Crystal  Symmetry  Case  measured  Theory  Remark  Result
Y2W3Si4  P21/c, monoclinic  -  -  PBE  -  cell volume per atom 17 A^3/atom
MoMn2FeAs2  P-4m2  -  -  r²SCAN  -  largest local moment 3.77 μB; magnetic polarization J 0.00 T; Fermi-level spin polarization magnitude 0.0 %; energy gain of the FM state over the most stable alternative spin configuration -60 meV per magnetic atom
PbTaO4  P-1  -  -  r²SCAN+rVV10  -  net magnetization 0.0 μB per atom
RbAuTe2  P4/mbm, tetragonal  -  -  r²SCAN+rVV10  -  theoretical density 6.42 g/cc; energy relative to competing phases -24 meV per atom; cohesive energy per atom 3.01 eV/atom
Ba2Bi2O5  P21/m, monoclinic  -  -  HSE06  -  net magnetization 0.0 μB per atom
demicheleite-(I) (BiSI)  -  -  formation enthalpy -120 kJ/mol, or -0.42 eV per atom (at 298 K, by electromotive force measurements)  r²SCAN+rVV10  -  E_f -0.5 eV/atom
YCu5S4  P2/m, monoclinic  -  -  PBE  -  net magnetization 0.0 μB per atom
KNaCoO3  Cmcm, orthorhombic  -  -  r²SCAN+U  -  largest local moment 2.13 μB; magnetic polarization J 0.00 T; energy gain of the FM state over the most stable alternative spin configuration -42.2 meV per magnetic atom
ZnMnCl4  I-4, tetragonal  -  -  r²SCAN+U+rVV10  the magnetic order is undecided  largest local moment 4.35 μB; magnetic polarization J 0.00 T; energy gain of the FM state over the most stable alternative spin configuration 0.0 meV per magnetic atom
LaNiAsN  P4/nmm, tetragonal  -  -  r²SCAN  -  theoretical density 6.46 g/cc; energy relative to competing phases 207 meV per atom; cohesive energy per atom 4.88 eV/atom; electronic DOS g(E_F) 0.46 per eV per atom
NH6B  Pmn21  -  density 0.7799 g/cm³ (orthorhombic (low-temperature), 200 K, from measured cell)  PBE  -  theoretical density 0.70 g/cc; energy relative to competing phases 32 meV per atom; cohesive energy per atom 3.42 eV/atom
KTaSe3  C2/m, monoclinic  spin-restricted  -  r²SCAN+rVV10  -  cell volume per atom 26 A^3/atom
EuPdPt  Imma, orthorhombic  -  -  r²SCAN  -  E_f -0.9 eV/atom
FeBrF2  C2221, orthorhombic  -  -  r²SCAN+U  -  cell volume per atom 16 A^3/atom
Ra6Sb2Se3  C2/m, monoclinic  -  -  HSE06  -  theoretical band gap 0.7 eV
ScWC  P4/nmm  -  -  PBE  -  cell volume per atom 14 A^3/atom
Li2MgC  P63/mmc  -  -  r²SCAN  -  theoretical density 1.82 g/cc; cohesive energy per atom 2.92 eV/atom; electronic DOS g(E_F) 0.03 per eV per atom
NaCaYF6  P312, trigonal  -  -  HSE06  -  theoretical band gap 9.2 eV
MoRuP2  P63/mmc, hexagonal  -  -  the learned potential PET-MAD, at its own relaxed structure and not DFT's  -  V_0 (MLIP-relaxed structure) 14.35 A^3/atom; E_f (MLIP energies, MLIP-relaxed geometries) -0.575 eV/atom; energy relative to competing phases from a machine-learning potential at its own optimized geometries 86 meV per atom
Y2MnFeO6  P21/c, monoclinic  -  -  r²SCAN  -  largest local moment 3.83 μB; magnetic polarization J 0.42 T; energy gain of the FM state over the most stable alternative spin configuration -106 meV per magnetic atom
CsRuO3  P63/mmc, hexagonal  -  -  r²SCAN  -  theoretical density 5.01 g/cc; cohesive energy per atom 4.38 eV/atom
Co(OH)2  C2/m, monoclinic  -  Co(OH)2 (β, C6 type, P-3m1): density 3.81 g/cm³  r²SCAN  -  theoretical density 3.86 g/cc; energy relative to competing phases 50 meV per atom; cohesive energy per atom 4.07 eV/atom
Li2Ir3B2  Pbam, orthorhombic  -  -  PBE  -  theoretical density 12.72 g/cc; energy relative to competing phases 9 meV per atom; cohesive energy per atom 5.82 eV/atom; electronic DOS g(E_F) 0.17 per eV per atom
BC  C2/m, monoclinic  -  -  HSE06  -  E_f 0.2 eV/atom